Simulation summary

1. orthorhombic AlGePtY (Cmcm), -4.5% biaxial strain in the (001) plane: PET-OMAD-S (machine-learned potential) cell volume per atom 18.2 Å3/atom
2. monoclinic GeSi3Ti4 (P2/m): r2SCAN+rVV10 electronic density of states near the Fermi level (within about 0.2 eV) 0.499 states/eV per atom
3. monoclinic AlGaO3 (C2/c): HSE06 calculated E_gap 4.89 eV; vs experimental value: AlGaO3 (alloy, R-3c): band gap = 6.45 eV (film, XPS energy-loss onset)
4. monoclinic C30H10F6N2O4S2 (P2_1/c), at 2 GPa: HSE06+D3(BJ) (remark: without LO-TO splitting) top zone-centre optical mode 3287 cm-1
5. CuInSn6 (R-3): HSE06 enthalpy of formation 0.14 eV atom⁻¹
6. tetragonal Ca3CrHfO7 (I4mm): MACE-MPA-0 (machine-learned potential) cell volume per atom 13.1 Å3/atom
7. tetragonal HgK2SiTe4 (I-42m), -0.75% uniaxial strain along [001]: HSE06 unit-cell parameter a 8.675 Å, unit-cell edge length c 7.217 Å, ρ 4.997 g/cc, mean nearest-neighbor separation 2.843 Å, shortest bond length from K to its first coordination sphere 3.598 Å, longest K–neighbour distance in the first coordination sphere 3.843 Å
8. tetragonal Pt4Rh5 (I4/mmm), +1.5% uniaxial strain along [110]: SevenNet-l3i5 (machine-learned potential) strain energy Es 1.394 meV atom⁻¹, σ (uniaxial, tension positive) 2.031 GPa
9. rhombohedral Nb6Pd7 (R-3m): PET-OMat-S (machine-learned potential) c44 44.13 GPa, Poisson's ratio (Hill) 0.345, longitudinal wave speed cL in a polycrystal 5.145 km s⁻¹, speed of sound (shear waves, polycrystal) 2.506 km s⁻¹, ΘD (elastic) 327.6 K
10. tetragonal Mn3Pb (P4mm): MACE-MPA-0 (machine-learned potential) (remark: doubtful) incompressibility 65 GPa
11. orthorhombic As3B2In2N (Amm2): PBEsol enthalpy of formation 0.20 eV atom⁻¹
12. rhombohedral As3B5PSb (R3m), +3% biaxial strain in the (10-10) plane: HSE06 εzz (z normal to the (10-10) plane) -0.825 %
13. tetragonal GeSe2 (I-42d), at 8 GPa: HSE06 cell volume per atom 22.3 Å3/atom
14. BeCdSnGeP4 (I-4): HSE06 calculated smallest valence-to-conduction band gap at the same k-point 1.735 eV
15. orthorhombic In2Te3 (Fdd2): r2SCAN (remark: doubtful: it includes the strain energy of another functional's geometry) enthalpy of formation -0.25 eV atom⁻¹; vs experimental value: In2Te3 (F-43m): formation enthalpy = -45.8 kcal/mol, or -0.397 eV/atom (298 K)
16. orthorhombic NiRu7Si6V2 (Fmm2), -1.5% biaxial strain in the (001) plane: MACE-MPA-0 (machine-learned potential) cell volume per atom 12.5 Å3/atom
17. monoclinic AgCoLa2 (P2_1/m), -0.75% uniaxial strain along [010]: r2SCAN electronic density of states near the Fermi level (within about 0.2 eV) 0.706 states/eV per atom
18. monoclinic Ga3Te4 (C2/m): r2SCAN (remark: doubtful: it includes the strain energy of another functional's geometry) enthalpy of formation -0.23 eV atom⁻¹
19. tetragonal Al3GaLa2Pt4 (P-4m2): PET-OMat-S (machine-learned potential) c11 149.4 GPa, c12 78.51 GPa, c13 100.8 GPa, c33 152.1 GPa, c44 33.76 GPa
20. SbAs3Se6 (P21/m): PET-OMAD-S+D3(BJ) (machine-learned potential) GH 14.23 GPa, Young's modulus (Voigt–Reuss–Hill average) 38.38 GPa, Poisson's ratio (Hill) 0.349
21. orthorhombic Mo9TiZr2 (Immm): SevenNet-l3i5 (machine-learned potential) lowest optical phonon frequency at Γ (imaginary shown as negative) 86.17 cm-1
22. tetragonal Co4Ga3Ge (P4/mmm), at 10 GPa: PET-OMat-S (machine-learned potential) cell volume per atom 11.5 Å3/atom
23. stannite Cu2GeS4Zn, +3% shear strain between [001] and [100]: SOGGA calculated E_gap 0.44 eV; vs experimental value: unstrained Cu2GeS4Zn (stannite, I-42m): band gap = 2.25 eV (300 K, direct)
24. trigonal O9Sr3Ta2Ti (P-3m1): PBEsol electronic density of states near the Fermi level (within about 0.4 eV) 0.219 states/eV per atom, GH 96.59 GPa, Young's modulus (Voigt–Reuss–Hill average) 247.3 GPa, c11 308.7 GPa, c12 115.7 GPa, c13 137.9 GPa